Simulation summary

r2SCAN-L predicts that PdGa2 (space group Fm-3m, #225) has a theoretical band gap of 0.00 eV.
rSCAN predicts that rock-salt gallium(III) nitride (space group Fm-3m, #225) has an average volume per atom of 9.4 Å3/atom. In experiments on GaN (P63mc), the volume is 11.52 Å³/atom (diffraction).
GGA-PBEsol gives PtAu2 (space group C2/m) (+2.4% uniaxial strain along [100], other dimensions held) a N(E) within ~0.2 eV of EF of 0.518 states/eV per atom, an E_strained − E_unstrained of 7.004 meV per atom and a uniaxial stress (tension positive) of 5.472 GPa.
HSE03 gives Ni2Cd3 (space group P-3m1, #164) a N(E) within ~0.2 eV of EF of 0.411 states/eV per atom.
GGA-PBEsol gives BaMgSe2O6 (space group R-3, #148) (remark: without LO-TO splitting) an ω_max(Γ) of 782 cm-1.
GGA-PBEsol gives Hf2RuAu (space group Fm-3m, #225) (same cell size and shape as Hf2RuCu) a theoretical band gap of 0.00 eV.
B3PW91 gives CaCdO2 (space group R-3m, #166) a theoretical band gap of 3.60 eV. In experiments on Cd0.5Ca0.5O (alloy, Fm-3m), the optical gap is 2.83 eV.
r2SCAN+D3(BJ)-ATM gives Ti3WO8 (space group Immm, #71) an average volume per atom of 10.6 Å3/atom.
HISS predicts that Ag3SbS2Te2 (space group C2, #5) has a theoretical band gap of 1.25 eV.
r2SCAN+D4 gives MgCuZnCdSe4 (space group I-4) (at 6 GPa) an average volume per atom of 22.2 Å3/atom.
HSE06 hybrid DFT gives ordered RhCd0.5Hg1.5 (space group Cmmm, #65) (uniaxially strained by -1.5% along [010]) a theoretical band gap of 0.00 eV.
MACE-MPA-0 (machine-learned potential) predicts that ordered YRh2Al0.5Ga1.5 (space group Amm2, #38) has a lowest q = 0 optical phonon frequency ν_opt (minus sign if imaginary) of 62.50 cm-1.
r2SCAN+rVV10 predicts that In4N2AsSb (space group Pmm2, #25) has an average volume per atom of 22.4 Å3/atom.
PET-OMat-S (machine-learned potential) gives Ti3Cu4 (space group I4/mmm, #139) (biaxially strained by +1% in the (001) plane) an average volume per atom of 14.1 Å3/atom. Experiment gives unstrained Ti3Cu4 (I4/mmm) a volume of 13.86 Å³/atom (diffraction).
PET-OMAD-S (machine-learned potential) predicts that HfGe (space group P63/mmc, #194) (wurtzite input cell) has a formation energy per atom of -0.21 eV/atom.
HSE12 gives Al4NP3 (space group Amm2, #38) a theoretical smallest valence-to-conduction band gap at the same k-point of 0.716 eV.